{"compound": "SnSi3", "space_group": "P-4m2", "method": "PBEsol on HSE06 bands with spin–orbit coupling", "remark": "doubtful", "electron mobility at 300 K (mean over directions) [cm²/(V s)]": 1864, "electron mobility at 300 K (in the basal plane) [cm²/(V s)]": 1294, "electron mobility at 300 K (along c) [cm²/(V s)]": 3003, "electron mobility at 300 K (along the stress) [cm²/(V s)]": 1294, "electron mobility at 300 K (across the stress, on average) [cm²/(V s)]": 2149, "hole mobility at 300 K (mean over directions) [cm²/(V s)]": 3378}
{"compound": "wurtzite aluminium nitride", "method": "PBEsol on HSE06 bands with spin–orbit coupling", "electron mobility at 300 K (mean over directions) [cm²/(V s)]": 841.5, "electron mobility at 300 K (in the basal plane) [cm²/(V s)]": 970.9, "electron mobility at 300 K (along c) [cm²/(V s)]": 582.8, "hole mobility at 300 K (mean over directions) [cm²/(V s)]": 72.69, "hole mobility at 300 K (in the basal plane) [cm²/(V s)]": 27.65, "hole mobility at 300 K (along c) [cm²/(V s)]": 162.8, "experiment": "electron mobility 425 cm²/(V s), electron mobility 426 cm²/(V s), hole mobility 14 cm²/(V s) (wurtzite, highest value), hole mobility 14 cm²/(V s) (wurtzite, 300 K, intrinsic), hole mobility 14 cm²/(V s) (298 K)"}
{"compound": "NiAs-type magnesium selenide", "space_group": "P63/mmc", "system": "(0001) biaxial strain, ε = +3%", "method": "PBEsol on HSE06 bands with spin–orbit coupling", "electron mobility at 300 K (mean over directions) [cm²/(V s)]": 375.3, "electron mobility at 300 K (in the strained plane, on average) [cm²/(V s)]": 400.2, "electron mobility at 300 K (normal to the strained plane) [cm²/(V s)]": 325.6, "hole mobility at 300 K (mean over directions) [cm²/(V s)]": 37.74, "hole mobility at 300 K (in the strained plane, on average) [cm²/(V s)]": 16.73, "hole mobility at 300 K (normal to the strained plane) [cm²/(V s)]": 79.78}
{"compound": "MgZnSe2", "space_group": "P-4m2", "system": "at p = 2 GPa", "method": "PBEsol on HSE06 bands with spin–orbit coupling", "electron mobility at 300 K (mean over directions) [cm²/(V s)]": 476.0, "electron mobility at 300 K (in the basal plane) [cm²/(V s)]": 479.9, "electron mobility at 300 K (along c) [cm²/(V s)]": 468.1, "hole mobility at 300 K (mean over directions) [cm²/(V s)]": 34.72, "hole mobility at 300 K (in the basal plane) [cm²/(V s)]": 35.44, "hole mobility at 300 K (along c) [cm²/(V s)]": 33.29}
{"compound": "GaAlAs2", "space_group": "P3m1", "method": "PBEsol on HSE06 bands with spin–orbit coupling", "electron mobility at 300 K (mean over directions) [cm²/(V s)]": 3796, "electron mobility at 300 K (in the basal plane) [cm²/(V s)]": 4352, "electron mobility at 300 K (along c) [cm²/(V s)]": 2684, "electron mobility at 300 K (in the strained plane, on average) [cm²/(V s)]": 4352, "electron mobility at 300 K (normal to the strained plane) [cm²/(V s)]": 2684, "hole mobility at 300 K (mean over directions) [cm²/(V s)]": 413.7}
{"compound": "NaGeAs", "space_group": "R3m", "method": "PBEsol on HSE06 bands with spin–orbit coupling", "electron mobility at 300 K (mean over directions) [cm²/(V s)]": 249.9, "electron mobility at 300 K (in the basal plane) [cm²/(V s)]": 307.9, "electron mobility at 300 K (along c) [cm²/(V s)]": 134.0, "hole mobility at 300 K (mean over directions) [cm²/(V s)]": 64.65, "hole mobility at 300 K (along c) [cm²/(V s)]": 173.7}
{"compound": "half-Heusler NbRhSn", "method": "PBEsol on HSE06 bands with spin–orbit coupling", "electron mobility at 300 K (mean over directions) [cm²/(V s)]": 712.1, "electron mobility at 300 K (along the stress) [cm²/(V s)]": 712.1, "electron mobility at 300 K (across the stress, on average) [cm²/(V s)]": 712.1, "hole mobility at 300 K (mean over directions) [cm²/(V s)]": 176.2, "hole mobility at 300 K (along the stress) [cm²/(V s)]": 176.2, "hole mobility at 300 K (across the stress, on average) [cm²/(V s)]": 176.2}
{"compound": "In2AlN3", "space_group": "P3m1", "system": "-1.5% uniaxial strain parallel to [0001]", "method": "PBEsol on HSE06 bands with spin–orbit coupling", "electron mobility at 300 K (mean over directions) [cm²/(V s)]": 1729, "electron mobility at 300 K (along the stress) [cm²/(V s)]": 1748, "electron mobility at 300 K (across the stress, on average) [cm²/(V s)]": 1720, "hole mobility at 300 K (mean over directions) [cm²/(V s)]": 60.62, "hole mobility at 300 K (along the stress) [cm²/(V s)]": 17.80, "hole mobility at 300 K (across the stress, on average) [cm²/(V s)]": 82.03}
{"compound": "AlGa2N3", "space_group": "Imm2", "method": "PBEsol on HSE06 bands with spin–orbit coupling", "electron mobility at 300 K (mean over directions) [cm²/(V s)]": 1229, "hole mobility at 300 K (mean over directions) [cm²/(V s)]": 69.26}
{"compound": "LiTiPdGa", "space_group": "F-43m", "method": "PBEsol on HSE06 bands with spin–orbit coupling", "electron mobility at 300 K (mean over directions) [cm²/(V s)]": 31.45, "hole mobility at 300 K (mean over directions) [cm²/(V s)]": 62.98}
{"compound": "wurtzite cadmium monosulfide", "system": "at p = 1.5 GPa", "method": "PBEsol on HSE06 bands with spin–orbit coupling", "electron mobility at 300 K (mean over directions) [cm²/(V s)]": 398.6, "electron mobility at 300 K (in the basal plane) [cm²/(V s)]": 407.6, "electron mobility at 300 K (along c) [cm²/(V s)]": 380.8, "hole mobility at 300 K (mean over directions) [cm²/(V s)]": 26.36, "hole mobility at 300 K (in the basal plane) [cm²/(V s)]": 29.14, "hole mobility at 300 K (along c) [cm²/(V s)]": 20.81, "experiment": "CdS (P63mc) at ambient pressure: electron mobility 0.034 m²/(V s) (300 K, pure), electron mobility 265 cm²/(V s) (in the basal plane, 295 K, drift mobility, time of flight), electron mobility 0.034 m²/(V s) (300 K, intrinsic), hole mobility 15 cm²/(V s) (in the basal plane, 295 K, drift mobility, time of flight), hole mobility 0.005 m²/(V s) (300 K, pure); CdS (wurtzite, P63mc) at ambient pressure: hole mobility 50 cm²/(V s) (300 K)"}
{"compound": "rhombohedral Al4C3", "space_group": "R-3m", "system": "-3% biaxial strain in the (10-10) plane", "method": "PBEsol on HSE06 bands with spin–orbit coupling", "electron mobility at 300 K (mean over directions) [cm²/(V s)]": 158.9, "electron mobility at 300 K (in the strained plane, on average) [cm²/(V s)]": 95.56, "electron mobility at 300 K (normal to the strained plane) [cm²/(V s)]": 285.7, "hole mobility at 300 K (mean over directions) [cm²/(V s)]": 57.95, "hole mobility at 300 K (in the strained plane, on average) [cm²/(V s)]": 79.97, "hole mobility at 300 K (normal to the strained plane) [cm²/(V s)]": 13.90}
{"compound": "GaAl3N4", "space_group": "R-3m", "system": "(0001) biaxial strain, ε = -1%", "method": "PBEsol on HSE06 bands with spin–orbit coupling", "electron mobility at 300 K (mean over directions) [cm²/(V s)]": 469.1, "electron mobility at 300 K (in the strained plane, on average) [cm²/(V s)]": 460.7, "electron mobility at 300 K (normal to the strained plane) [cm²/(V s)]": 486.1, "experiment": "Al0.75Ga0.25N (alloy, P63mc): electron mobility 21.1 cm²/(V s) (film, 9.5e+18 carriers per cm³, n-type, Si-doped)"}
{"compound": "InAlSb2", "space_group": "P-4m2", "system": "at 3 GPa", "method": "PBEsol on HSE06 bands with spin–orbit coupling", "electron mobility at 300 K (mean over directions) [cm²/(V s)]": 640.3, "electron mobility at 300 K (in the basal plane) [cm²/(V s)]": 534.4, "electron mobility at 300 K (along c) [cm²/(V s)]": 852.1, "hole mobility at 300 K (mean over directions) [cm²/(V s)]": 835.8, "hole mobility at 300 K (in the basal plane) [cm²/(V s)]": 912.7, "hole mobility at 300 K (along c) [cm²/(V s)]": 681.9, "experiment": "Al0.5In0.5Sb (alloy, F-43m) at ambient pressure: hole mobility 80 cm²/(V s) (298 K); In0.5Al0.5Sb (alloy, F-43m): hole mobility 80 cm²/(V s) (298 K, p-type)"}
{"compound": "beta-tellurium(VI) oxide", "system": "(0001) biaxial strain, ε = -1.2%", "method": "PBEsol on HSE06 bands with spin–orbit coupling", "electron mobility at 300 K (mean over directions) [cm²/(V s)]": 109.6, "electron mobility at 300 K (in the strained plane, on average) [cm²/(V s)]": 99.01, "electron mobility at 300 K (normal to the strained plane) [cm²/(V s)]": 130.7}
{"compound": "GeSi3", "space_group": "Cmcm", "system": "(001) biaxial strain, ε = -0.75%", "method": "PBEsol on HSE06 bands with spin–orbit coupling", "remark": "doubtful", "electron mobility at 300 K (mean over directions) [cm²/(V s)]": 1129, "electron mobility at 300 K (in the strained plane, on average) [cm²/(V s)]": 893.7, "electron mobility at 300 K (normal to the strained plane) [cm²/(V s)]": 1600, "hole mobility at 300 K (mean over directions) [cm²/(V s)]": 1316, "hole mobility at 300 K (in the strained plane, on average) [cm²/(V s)]": 1704, "hole mobility at 300 K (normal to the strained plane) [cm²/(V s)]": 539.8}
{"compound": "Cs2Mg2PAs", "space_group": "P4mm", "method": "PBEsol on HSE06 bands with spin–orbit coupling", "electron mobility at 300 K (mean over directions) [cm²/(V s)]": 74.57, "electron mobility at 300 K (in the basal plane) [cm²/(V s)]": 93.48, "electron mobility at 300 K (along c) [cm²/(V s)]": 36.74}
{"compound": "TaRuBi", "space_group": "F-43m", "method": "PBEsol on HSE06 bands with spin–orbit coupling", "electron mobility at 300 K (mean over directions) [cm²/(V s)]": 489.1, "hole mobility at 300 K (mean over directions) [cm²/(V s)]": 109.2}
{"compound": "GaAlP2", "space_group": "P-4m2", "method": "PBEsol on HSE06 bands with spin–orbit coupling", "electron mobility at 300 K (mean over directions) [cm²/(V s)]": 239.8, "electron mobility at 300 K (in the basal plane) [cm²/(V s)]": 190.4, "electron mobility at 300 K (along c) [cm²/(V s)]": 338.8, "hole mobility at 300 K (mean over directions) [cm²/(V s)]": 140.8, "hole mobility at 300 K (in the basal plane) [cm²/(V s)]": 143.3, "hole mobility at 300 K (along c) [cm²/(V s)]": 135.9}
{"compound": "B2NP", "space_group": "P-4m2", "method": "PBEsol on HSE06 bands with spin–orbit coupling", "remark": "doubtful", "electron mobility at 300 K (mean over directions) [cm²/(V s)]": 684.4, "electron mobility at 300 K (in the basal plane) [cm²/(V s)]": 843.2, "electron mobility at 300 K (along c) [cm²/(V s)]": 366.6, "electron mobility at 300 K (along the stress) [cm²/(V s)]": 366.6, "electron mobility at 300 K (across the stress, on average) [cm²/(V s)]": 843.2, "hole mobility at 300 K (mean over directions) [cm²/(V s)]": 479.5}
{"compound": "SiGe", "space_group": "Imm2", "system": "at p = 1 GPa", "method": "PBEsol on HSE06 bands with spin–orbit coupling", "remark": "doubtful", "electron mobility at 300 K (mean over directions) [cm²/(V s)]": 4793, "hole mobility at 300 K (mean over directions) [cm²/(V s)]": 1769}
{"compound": "Sc2InAlN4", "space_group": "Cmmm", "system": "-1% biaxial strain in the (100) plane", "method": "PBEsol on HSE06 bands with spin–orbit coupling", "electron mobility at 300 K (mean over directions) [cm²/(V s)]": 310.5, "electron mobility at 300 K (normal to the strained plane) [cm²/(V s)]": 455.1, "hole mobility at 300 K (mean over directions) [cm²/(V s)]": 259.2, "hole mobility at 300 K (in the strained plane, on average) [cm²/(V s)]": 284.0, "hole mobility at 300 K (normal to the strained plane) [cm²/(V s)]": 209.7}
{"compound": "NaBeP", "space_group": "P-6m2", "method": "PBEsol on HSE06 bands with spin–orbit coupling", "electron mobility at 300 K (mean over directions) [cm²/(V s)]": 80.38, "electron mobility at 300 K (in the basal plane) [cm²/(V s)]": 89.63, "electron mobility at 300 K (along c) [cm²/(V s)]": 61.88, "hole mobility at 300 K (mean over directions) [cm²/(V s)]": 65.55, "hole mobility at 300 K (in the basal plane) [cm²/(V s)]": 60.98, "hole mobility at 300 K (along c) [cm²/(V s)]": 74.68}
{"compound": "YScAl2N4", "space_group": "C2/m", "system": "(001) biaxial strain, ε = +1.5%", "method": "PBEsol on HSE06 bands with spin–orbit coupling", "electron mobility at 300 K (mean over directions) [cm²/(V s)]": 347.3, "electron mobility at 300 K (in the strained plane, on average) [cm²/(V s)]": 385.3, "electron mobility at 300 K (normal to the strained plane) [cm²/(V s)]": 271.5, "hole mobility at 300 K (mean over directions) [cm²/(V s)]": 223.4, "hole mobility at 300 K (in the strained plane, on average) [cm²/(V s)]": 273.6, "hole mobility at 300 K (normal to the strained plane) [cm²/(V s)]": 123.2}